Formula & Symmetry & System & Functional & Result & lab value \\
\hline
SmAlO3 & Pnma & - & Boltzmann equation in r²SCAN & share of the lattice thermal conductivity that is tunnelling between modes at 300 K by the Boltzmann equation in r2SCAN 7.86 %; ratio of the best direction's lattice thermal conductivity to the worst's at 300 K by the Boltzmann equation in r2SCAN 1.30; lattice thermal conductivity in its worst direction at 300 K by the Boltzmann equation in r2SCAN 7.62 W/(m K); mean width of the phonons, as a share of their frequency, at 300 K by the Boltzmann equation in r2SCAN 1.91 %; mean lattice thermal conductivity in r2SCAN at 300 K 8.69 W/(m K) & - \\
orthorhombic Sc$_{2}$Si & Pnma & (1 0 3) face & r²SCAN+rVV10 & work function 3.46 eV & - \\
monoclinic TaLi$_{5}$O$_{5}$ & C2/m & (1 1 0) face & DFT (r2SCAN) & surface energy 0.81 J/m² & - \\
tetragonal SnBeCu$_{2}$Te$_{4}$ & I$\bar{4}$ & temperature: 600, carriers: holes, doping: 19 & DFT (r2SCAN) & ratio of the best axis's peak power factor with holes at 600 K by AMSET to the worst axis's at that doping 1.0; peak figure of merit with holes at 600 K for an assumed lattice 0.78; holes' deformation potential 2.1 eV; electronic permittivity, as AMSET was given it 13.4; static permittivity, as AMSET was given it 15.0 & - \\
tetragonal LiKTe & P4/nmm & (0 0 1) face & DFT (r2SCAN) & ionization energy 3.29 eV & - \\
hexagonal Mg$_{3}$GeO$_{5}$ & P6$_{3}$mc & - & DFT (r2SCAN) & magnetic moment 0.00 μB per atom & - \\
hexagonal Nb$_{6}$TlTe$_{3}$S$_{5}$ & P$\bar{6}$ & - & r²SCAN+rVV10 & magnetic moment 0.00 μB per atom & - \\
KY2CuS4 & Cmcm & - & hybrid DFT (HSE06) & volume 22.9 Å³ per atom & volume = 22.50 Å³/atom (diffraction) \\
Li6In3Sn & P21/m & (101) surface & DFT (r2SCAN) & work function 3.36 eV & - \\
rhombohedral Ru$_{4}$Ti$_{3}$Si & R$\bar{3}$m & (11$\bar{2}$0) face & DFT (r2SCAN) & work function 4.50 eV & - \\
Fe12SiB5 & Immm & - & DFT (r2SCAN) & largest atomic moment 2.63 μB; magnetisation 1.82 T; size of the spin polarisation at Fermi level 44 %; lead of parallel spins over the best other order 85 meV per magnetic atom & - \\
trigonal Cu$_{3}$RbSe$_{2}$ & P$\bar{3}$m1 & (10$\bar{1}$3) face & DFT (r2SCAN) & surface energy 0.33 J/m² & - \\